First-principles data

crystal	symmetry	method	volume [Å³/atom]	experiment
cubic Mg₄Rh₈Al₃Si	Pm3̄m	hybrid DFT (HSE06)	13.5	-
moganite (SiO₂)	-	MACE-MPA-0 (machine-learned potential)	13.8	volume 12.67 Å³/atom (298 K, diffraction)
orthorhombic HfPt₇	Fmmm	DFT (r2SCAN)	15.7	-
tetragonal Rb₂TlCl₅	I4mm	DFT (PBEsol)	33.3	-
Ti3Co2IrRh3Al3	Imm2	hybrid DFT (HSE06)	13.3	-
tetragonal MgSc₄Ag₅	P4/mmm	DFT (PBEsol)	19.1	-
Ba3Cu4Sb4	C2/m	PET-MAD-S 1.6 (machine-learned potential)	26.8	-
monoclinic Al₄InGaN₂As₄	Cm	DFT (r2SCAN)	19.1	-